First-principles data

formula, symmetry, system, observed, method, remark, result
PbSnSTe, P4/mmm, at 3 GPa, -, optB88-vdW, -, average volume per atom 29.6 Å^3/atom
tetragonal Mn1 Pd1, P4/mmm, -, -, DFT-PBEsol, not the ground state, intraband plasma energy for polarisation parallel to the c axis 7.154 eV; direction-averaged resistivity scaling figure of merit (ρ0λ) 10.34 10⁻¹⁶ Ω m²; resistivity–mean free path product in the basal plane 13.43 10⁻¹⁶ Ω m²; ρλ along the c-axis 7.080 10⁻¹⁶ Ω m²
CePdBi, F-43m, -, -, DFT-PBE, -, largest single-site spin moment (m_max) 0.832 μB
Ti5SiN8, F-43m, -2% biaxial strain in the (001) plane, -, DFT-PBE, -, effective mass of electrons 0.24 m₀
monoclinic As1 B2 In2 N3, Cm, at 7.5 GPa, -, DFT-PBEsol, -, computed energy gap 0.00 eV
orthorhombic Ge1 Hf1 O8 Zr2, Amm2, -, -, DFT-PBEsol, -, average volume per atom 10.8 Å^3/atom
MnP-type NiSi, Pnma, -1.5% biaxial strain in the (100) plane, -, DFT-PBEsol, -, density of states within about 0.2 eV of the Fermi energy 0.288 states/eV per atom
2H-SiC, -, started as wurtzite, -, GFN1-xTB (tight binding), -, ΔE relative to R3m 27.40 meV/atom
Ca2Ti2MnO8, C2/m, -1% biaxial strain in the (001) plane, -, DFT-PBEsol, -, unit-cell edge length a 10.92 Å; length of lattice vector b 5.966 Å; cell length c 4.955 Å; density ρ 3.922 g cm⁻³; average nearest-neighbour interatomic distance 1.950 Å; smallest first-neighbour distance of titanium 1.891 Å
trigonal Ag2 Al1 Co1, P3m1, spins ferromagnetic, -, DFT (LDA), -, net magnetic moment μ 0.25 μB/atom
monoclinic Ge1 Si2, Cm, +0.75% uniaxial strain along [001], -, GFN1-xTB (tight binding), -, strain energy Es 0.343 meV/atom; uniaxial stress (tension positive) 0.657 GPa
cubic Si2 W1, Fm-3m, -, Si2 W1 (I4/mmm): volume 13.48 Å³/atom (diffraction), PET-OMAD-S (machine-learned potential), -, average volume per atom 16.5 Å^3/atom